Calculated properties

DFT-HSE06 gives WAl₅ (R32, no. 155) (+3.6% uniaxial strain along [1-100]) (remark: without LO-TO splitting) an ω_max(Γ) of 410 cm⁻¹.
DFT-r2SCAN gives In₂BiSbS₆ (Pmn2₁, no. 31) (remark: without LO-TO splitting) an ω_max(Γ) of 323 cm⁻¹.
HSE06+D3(BJ) predicts that ZrAuBr₆ (P1̄, no. 2) (remark: without LO-TO splitting) has an ω_max(Γ) of 253 cm⁻¹.
When N2 (Pa-3) at ambient pressure is measured, the highest zone-centre phonon is 2328 cm⁻¹ (Raman). HSE06+D3 predicts that alpha-N (Pa3̄, no. 205) (at 1.5 GPa) (remark: without LO-TO splitting) has an ω_max(Γ) of 2565 cm⁻¹.
DFT-HSE06 gives BiAlO₂S (P4mm, no. 99) (remark: without LO-TO splitting) an ω_max(Γ) of 577 cm⁻¹.
vdW-DF3-opt2 gives HgNi (Pm3̄m, no. 221) (remark: without LO-TO splitting) an ω_max(Γ) of 178 cm⁻¹.
DFT-r2SCAN gives Ni₂Cd₃ (P3̄m1, no. 164) (remark: without LO-TO splitting) an ω_max(Γ) of 210 cm⁻¹.
DFT-r2SCAN predicts that Zn₂BN₂Cl (C2/c, no. 15) (remark: without LO-TO splitting) has an ω_max(Γ) of 1717 cm⁻¹.